## strontium yttrium tantalate (Sr2YTaO6) (I4/m)
HSE06 results
calculated lowest direct bandgap: 5.51 eV
calculated energy gap including spin-orbit interaction: 5.39 eV
observed: Sr2YTaO6 (P21/c): optical gap = 4.7 eV (at room temperature, from the onset of optical absorption), band gap = 4.7 eV (powder, diffuse reflectance)

## Sr3Fe2O5 (Immm), transition: Néel
r2SCAN+U fit to orders, Monte Carlo results
Néel temperature from energy mapping: 200 K

## Mo4N3 (P63/mmc), double counting: following, bands: r2scan, kelvin: 600
r2SCAN+DMFT at 600 K results
percentage of magnetic-ion-derived states at the poorer edge of the DMFT gap Eg, reported as 0 if Eg is zero or set by a wide band: 0.00 %

## Li2SO4·H2O (P2_1)
r2SCAN results
calculated energy band gap: 6.5 eV

## Br1 Li1 O4 (I-4)
the RPA on formation and cohesion (on r2SCAN's orbitals) results
RPA cohesive energy: 2.42 eV atom⁻¹
random-phase-approximation (RPA) formation energy: -0.349 eV atom⁻¹

## Bi1 Cl1 O2 Zn1 (P2_1/m)
r2SCAN results
enthalpy of formation: -1.4 eV atom⁻¹

## Ti1 V3 (Fm-3m)
r2SCAN results
maximum magnetic moment on an individual atom: 1.71 μ_B
saturation magnetisation μ_0M_s: 0.17 T
magnitude of the spin polarisation of the Fermi-level density of states: 3 %

## Mg1 Pt2 Si2 (P2_1/m), (1 0 -1) facet
r2SCAN results
specific surface energy: 1.1 J/m^2

## YZr2N3 (P-3m1)
r2SCAN, harmonic results
lowest optical phonon frequency ω_opt(Γ) in r2SCAN (< 0 if imaginary): 140 1/cm
highest Γ-point phonon frequency without LO-TO splitting (r2SCAN): 484 1/cm
minimum r2SCAN phonon frequency at cell-doubling zone-boundary points (negative if imaginary): 91 1/cm
phonon ω_min (r2SCAN, negative if imaginary, else 0): 0 1/cm
upper limit of the r2SCAN phonon spectrum: 523 1/cm
first moment of the normalized r2SCAN phonon density of states: 324 1/cm

## B2 C1 Ce1 (R-3m)
r2SCAN results
calculated energy band gap: 0.0 eV

## Ba2BiIrO6 (R-3)
r2SCAN results
modulus of elasticity in shear: 42 GPa
Young's modulus: 115 GPa

## Ca1 P2 Pd3 (C2/m), (2 0 1) facet
r2SCAN results
specific surface energy: 1.0 J/m^2

## CaGeTe2 (Pm)
a photovoltaic cell's simulation (drift-diffusion, with HSE06's gap and AMSET on r2SCAN's bands) results
laser power converter efficiency at a wavelength of 638 nm: 33.42 %
fill factor under 638 nm laser illumination: 80 %
Jsc/Pin (638 nm laser): 514 mA/W
open-circuit voltage under 638 nm laser illumination: 0.81 V

## Cr1 Ga4 (Pnnm)
r2SCAN results
calculated energy band gap: 0.0 eV

## F6 In1 K1 Rb2 (Fm-3m)
r2SCAN results
volume per atom: 19 Å³ per atom
observed: volume = 18.78 Å³/atom (298 K, diffraction)

## Br8 K2 Sr3 (C2/m)
HSE06 results
calculated energy band gap: 5.7 eV